{"compound": "MgSrSi₃", "space_group": "I4̄m2", "method": "HSE06", "mean density of states in a window of roughly ±0.2 eV centred on E_F [states/eV per atom]": 0.266}
{"compound": "cubic perovskite FeSrO₃", "space_group": "Pm3̄m", "system": "+3% axial strain in the [001] direction", "method": "r2SCAN", "mean density of states in a window of roughly ±0.2 eV centred on E_F [states/eV per atom]": 0.157, "spin polarization near the Fermi level [%]": 21.62, "maximum spin magnetic moment on a single atom [μB]": 3.309, "E_strain [meV per atom]": 5.417, "uniaxial stress (+ tensile, − compressive) [GPa]": 5.347, "experiment": "unstrained FeSrO3 (cubic perovskite, Pm-3m): ordered moment 2.96 μB (single crystal, for Fe, 2 K, single-crystal neutron diffraction)"}